DFT results

With SOGGA, we obtain for a Na(Ga) center in delafossite CuGaO₂ (Na doping level: 25%) a calculated widest band gap in the vicinity of the Fermi level of 1.483 eV and a calculated gap between the highest occupied and lowest unoccupied levels of 0.000 eV. Experimentally, undoped CuGaO2 (R-3m) has a band gap of 2.55 eV (powder, optical absorption). With HSEsol, we obtain for ordered Hg₀.₄Zn₀.₆Se₀.₂Te₀.₈ (space group Cm) a calculated widest band gap in the vicinity of the Fermi level of 0.446 eV and a calculated gap between the highest occupied and lowest unoccupied levels of 0.446 eV. With HSE, we obtain for a Vac(S)⁰ center (site 4 of 5) in ordered Cd₀.₈₇₅Hg₀.₁₂₅S₀.₈₇₅Se₀.₁₂₅ (space group Cm) (32-atom host supercell) a calculated widest band gap in the vicinity of the Fermi level of 2.052 eV and a calculated gap between the highest occupied and lowest unoccupied levels of 2.052 eV. Calculations on a neutral La-on-Sr antisite in SrLaAsS (space group R3m) (28-atom cell) with r²SCAN yield a calculated widest band gap in the vicinity of the Fermi level of 0.940 eV and a calculated gap between the highest occupied and lowest unoccupied levels of 0.000 eV.